CdCu$_2$SeSnTe$_3$ in Cm, no. 8 (-3% axial strain in the [010] direction) was studied in HSE06 hybrid DFT, where its volume equals 28.7 Å³ per atom. Within GGA-PBEsol, CaAuGaAl2 in I4mm is found to have a volume of 19.5 Å³ per atom. CdCrF$_6$ in R-3, no. 148 was studied in PET-OMat-S (machine-learned potential), where its volume equals 15.3 Å³ per atom. Experiment gives CdCrF6 (R-3) a volume of 13.42 Å³/atom (diffraction). Within PET-OMAD-S (machine-learned potential), La2Pd2GeAs in P-6m2 is found to have a volume of 21.9 Å³ per atom. MgSc2O in R-3m was studied in vdW-DF3-opt1, where its volume equals 16.8 Å³ per atom. BaGa in R-3m, no. 166 (-3% axial strain in the [11-20] direction) was studied in r2SCAN meta-GGA, where its volume equals 38.5 Å³ per atom. θ-alumina in C2/m, no. 12 (P = 6 GPa) was studied in PET-OMAD-S (machine-learned potential), where its volume equals 9.1 Å³ per atom. As measured, Al2O3 (C2/m) at ambient pressure has a volume of 9.37 Å³/atom (diffraction). Within DFT-LDA, Ni2B in I4/mcm is found to have a volume of 8.3 Å³ per atom. When Ni2B (I4/mcm) is measured, the volume is 8.82 Å³/atom (diffraction).